Simulation summary

| Crystal | Symmetry | Method | Result | observed |
|---|---|---|---|---|
| Cs2BaO2 | Pbcn, orthorhombic | r²SCAN+rVV10 with independent particles and HSE06's gap | electronic contribution to the relative permittivity at the independent-particle level 3.64; reciprocal dispersive power 20.0; polarization-dependent absorption edge shift 0.18 eV; maximum theoretical power conversion efficiency (PCE) of a solar absorber layer 500 nm thick 0.3 %; absorption coefficient at 589 nm 0.00 per μm | - |
| ThAuIn | P-62m, hexagonal | r2SCAN meta-GGA | average volume per atom 24.6 Å³/atom | - |
| CsInBr2 | P4/mmm | the Bethe-Salpeter equation (on r²SCAN's bands) | S1 exciton binding energy (BSE) 0.139 eV; E(first bright exciton) − E(S1) 0.000 meV; E(first non-dark singlet) − E(S1) 0.000 meV; first bright exciton's total oscillator strength 0.20 per nm³; oscillator strength of the first bright exciton along its strongest polarization direction 0.6 per nm³ | - |
| NaCa3Ag2O6 | Cm | r²SCAN+rVV10 | calculated density 4.75 g cm⁻³; energy above the convex hull of competing phases 58 meV/atom; energy of cohesion 4.51 eV atom⁻¹; density of states at the Fermi level 0.09 per eV per atom | - |
| Tc2Pt2B | P3m1, trigonal | time-dependent LDA | main peak position of the TDDFT energy-loss function 29.8 eV | - |
| M-YTaO4 | - | r²SCAN+rVV10 | ΔEf -3.61 eV atom⁻¹ | formation enthalpy = -2067 kJ/mol (powder, 298 K, oxide melt solution calorimetry) |
| LuScAl2O6 | Pmc21, orthorhombic | DD-r²SCANH with spin-orbit coupling | excess of the smallest direct bandgap over the fundamental bandgap at the DD-r2SCANH level 0.20 eV | - |
| HfTiSi | P4/nmm, tetragonal | r2SCAN meta-GGA | magnetic moment per atom 0.00 Bohr magnetons per atom | - |
| Sr2CdMoO6 | C2/m, monoclinic | r2SCAN meta-GGA | ε∞ 4.72; lowest optical phonon frequency at Γ 70 cm-1; highest zone-centre vibrational frequency including the LO shift 796 cm-1 | - |
| Ag3AuS2 | I4132, cubic | r2SCAN meta-GGA | static relative permittivity 20.6 | - |
| CsTaO3 | R3m, rhombohedral | DD-r²SCANH with spin-orbit coupling | excess of the smallest direct bandgap over the fundamental bandgap at the DD-r2SCANH level 0.14 eV | - |
| LuI2Br | C2 | HSE06 hybrid DFT | calculated band-gap energy 3.99 eV | - |